Computed values

We ran AM05 on rhombohedral Cd1 Mn1 O2 (#166) (+1.2% biaxial strain in the (0001) plane) and found that its computed bandgap is 0.00 eV. We ran DFT (PBE) on cubic Cs2 F6 Mo1 Na1 (#225) (-2.4% biaxial strain in the (111) plane) and found that its mean atomic volume is 17.7 Å^3/atom. When cubic Cu1 Ni1 Pd1 Sn1 (#216) is calculated with DFT (PBEsol), the electronic density of states near the Fermi level (within about 0.2 eV) is 0.494 states/eV per atom and the Fermi-surface average of v_F is 7.110 10⁵ m/s. We ran DFT (PBE) on orthorhombic Ir1 Ni1 Si1 (#62) and found that its total magnetic moment per atom is 0.00 μB/atom. When Al2B2N3P (P3m1) is calculated with PBE+D3(BJ), the mean atomic volume is 12.9 Å^3/atom. We ran DFT (PBEsol) on rock-salt SrO and found that its harmonic mean of the directional hole effective masses is 0.802 m0. We ran DFT (r2SCAN) on hexagonal As1 Nb2 P1 (#187) and found that its E_form is -0.92 eV/atom. When MoVS4 (P-6m2) is calculated with DFT (PBE), the total magnetic moment per atom is 0.12 μB/atom. When In5PAs2Sb2 (R3m) is calculated with PET-OMat-S (machine-learned potential) (remark: without LO-TO splitting), the ω_max(Γ) is 279 1/cm. When orthorhombic Hf1 O8 Si2 Sn1 (#47) is calculated with DFT (PBEsol), the configurational energy (Immm ordering taken as zero) is -6.516 meV/atom. When trigonal Cd1 Mg1 (#156) (+3% biaxial strain in the (0001) plane) is calculated with DFT (PBE), the out-of-plane strain ε_⊥ for the (0001) orientation is -2.628 %. When monoclinic Br1 Cl2 Gd1 (#6) (on the lattice of LaBrCl2) is calculated with DFT (PBEsol), the average nearest-neighbor distance is 2.911 Å and the average distance from the Gd site to its 9 nearest neighbors is 2.945 Å. We ran HSE06@PBE on anatase-type ZrO2 (I41/amd) and found that its computed bandgap is 5.86 eV. In experiments on ZrO2 (phase not stated), the band gap is 5.8 eV (indirect). We ran HSE06@PBE on monoclinic Al1 Ga3 N4 (#6) (+2.4% uniaxial strain along [010]) and found that its computed minimum vertical band gap is 3.593 eV. In experiments on Al1 Ga3 N4 (alloy, P63mc), the band gap is 3.95 eV (film, 106 nm, 300 K, spectroscopic ellipsometry). When orthorhombic I3 In1 Tl2 (#65) (at 1.5 GPa) is calculated with DFT (PBEsol), the maximum distance from I to its first-shell neighbors is 3.517 Å and the relative volume variation is -5.466 %. We ran DFT (PBE) on tetragonal Ag2 Cu1 Ni1 V8 (#123) and found that its length of lattice vector a is 2.569 Å and its length of lattice vector c is 25.09 Å. When alpha-MgH2 (P42/mnm) (at 4 GPa) is calculated with DFT (r2SCAN), the harmonic mean of the directional hole effective masses is 1.026 m0. We ran DFT (PBEsol) on Be2Mn (P63/mmc) and found that its electronic density of states near the Fermi level (within about 0.4 eV) is 0.636 states/eV per atom. When Ir2Co3 (Immm) (-2.25% biaxial strain in the (001) plane) is calculated with DFT (PBE), the mean atomic volume is 12.2 Å^3/atom. When Cr13CoP6 (P3m1) is calculated with DFT (PBE), the total magnetic moment per atom is 0.00 μB/atom. We ran MACE-MPA-0+D3(BJ) (machine-learned potential) on Ga2TeSe (P3m1) (+1.6% biaxial strain in the (0001) plane) and found that its strain energy is 3.488 meV/atom and its average in-plane stress (tensile positive) is 1.275 GPa. When trigonal Hf2 Se8 V1 Zr1 (#164) (+2% biaxial strain in the (0001) plane) is calculated with PBE+D3(BJ), the length of lattice vector a is 3.722 Å, the length of lattice vector c is 23.58 Å, the density is 6.636 g/cm^3, the average nearest-neighbor distance is 2.645 Å, the d_min(Se–first shell) is 2.558 Å and the maximum distance from Se to its first-shell neighbors is 2.682 Å. When tetragonal Nb1 O2 (#141) is calculated with SevenNet-0 (machine-learned potential), the lowest zone-centre optic mode frequency (negative when imaginary) is -139.1 1/cm. We ran PET-OMAD-S (machine-learned potential) on CdZnSeTe (P3m1) (+2.25% biaxial strain in the (11-20) plane) and found that its mean atomic volume is 28.8 Å^3/atom. When trigonal As2 Cr1 Fe1 (#164) (+0.5% biaxial strain in the (0001) plane) is calculated with DFT (PBE), the mean atomic volume is 15.1 Å^3/atom. We ran DFT (r2SCAN) on rhombohedral C2 Ti1 V1 W1 (#160) (+1.2% biaxial strain in the (0001) plane) and found that its out-of-plane strain ε_⊥ for the (0001) orientation is -0.766 %. We ran DFT (PBEsol) on FePdAs2Se2 (P21) (at 7.5 GPa) and found that its average electron effective mass is 1.03 m0. When tetragonal Ge1 Lu1 O8 Si1 Ta1 (#119) is calculated with SevenNet-0 (machine-learned potential), the lowest zone-centre optic mode frequency (negative when imaginary) is 106.5 1/cm. When bcc Cr is calculated with RPBE, the electronic density of states near the Fermi level (within about 0.2 eV) is 0.719 states/eV per atom and the Fermi-surface average of v_F is 5.163 10⁵ m/s. When monoclinic As2 S3 (#12) is calculated with PET-OMAD-S+D3(BJ) (machine-learned potential), the lowest zone-centre optic mode frequency (negative when imaginary) is 67.90 1/cm. When tetragonal Al1 Ru2 Ta1 (#123) is calculated with DFT (r2SCAN), the B_0 is 245 GPa. We ran rSCAN on clausthalite (PbSe) and found that its mean atomic volume is 29.4 Å^3/atom. Experiment gives PbSe (Fm-3m) a volume of 28.67 Å³/atom (298 K, diffraction).